Computed values

| Crystal | Symmetry | Case | Functional | Remark | Result | experimental value |
|---|---|---|---|---|---|---|
| monoclinic Pb₄Sn₃Te₇ | C2/m | uniaxially strained by +3% along [100] | HSE06@PBE | doubtful: the step to a band edge, which was taken from another method's bands, may not hold here | calculated smallest valence-to-conduction band gap at the same k-point 0.614 eV | - |
| monoclinic Ga₈Te₃Se₃S₂ | Pm | - | PBE+D3(BJ) | - | calculated smallest valence-to-conduction band gap at the same k-point 0.528 eV | - |
| tetragonal RbMg₂AsSe | I4̄m2 | - | r2SCAN0 | - | calculated smallest valence-to-conduction band gap at the same k-point 2.246 eV | - |
| cubic potassium fluoride | Fm3̄m | uniaxially strained by -2% along [001] | PBE+D3(BJ) | - | calculated smallest valence-to-conduction band gap at the same k-point 6.215 eV | unstrained KF (rock salt, Fm-3m): band gap 10.8 eV (mostly low-temperature values) |
| rhombohedral LuAl₃O₆ | R3 | uniaxially strained by +0.8% along [11̄00] | DFT-r2SCAN | - | calculated smallest valence-to-conduction band gap at the same k-point 5.686 eV | - |
| monoclinic SnTiI₈ | P2 | - | PBE+D3(BJ) | - | calculated smallest valence-to-conduction band gap at the same k-point 0.577 eV | - |
| rhombohedral InGaPAs | R3m | - | SCAN | - | calculated smallest valence-to-conduction band gap at the same k-point 0.601 eV | - |
| tetragonal magnesium tungstate | I4₁/amd | - | DFT-HSE06 | - | calculated smallest valence-to-conduction band gap at the same k-point 5.764 eV | MgWO4 (wolframite, monoclinic, P2/c): band gap 4.06 eV |
| monoclinic nickel phosphorus trisulfide | C2/m | - | r2SCAN0 | - | calculated smallest valence-to-conduction band gap at the same k-point 4.247 eV; largest local magnetic moment (spin contribution) 1.639 μ_B | band gap 1.6 eV, ordered moment 1.05 μB (monoclinic layered honeycomb, for Ni, quoted from earlier experiment) |
| Cd5S2SeTe2 | I-4m2 | +2.4% uniaxial strain along [001] | AM05 | - | calculated smallest valence-to-conduction band gap at the same k-point 0.485 eV | - |
| tetragonal CdZnO₂ | P4̄m2 | uniaxially strained by -0.75% along [100] | revPBE+D3 | - | calculated smallest valence-to-conduction band gap at the same k-point 0.197 eV | - |
| cubic tin dioxide | Fd3̄m | - | GW (G0W0@PBE) | - | calculated smallest valence-to-conduction band gap at the same k-point 4.019 eV | SnO2 (tetragonal, P42/mnm): band gap 3.6 eV |
| monoclinic GaAlB₂N₄ | Cm | uniaxially strained by -3% along [001] | TPSS | - | calculated smallest valence-to-conduction band gap at the same k-point 4.043 eV | - |
| rhombohedral Al₂PAs | R3m | - | DFT-HSE06 | - | calculated smallest valence-to-conduction band gap at the same k-point 2.886 eV | - |
| Ga4SeS3 | - | sheet, +0.8% uniaxial strain in its plane, at right angles to a shortest lattice vector | DFT-PBEsol | - | calculated smallest valence-to-conduction band gap at the same k-point 2.402 eV | - |
| rhombohedral Sc₃GaO₆ | R3 | - | DFT (LDA) | - | calculated smallest valence-to-conduction band gap at the same k-point 4.410 eV | - |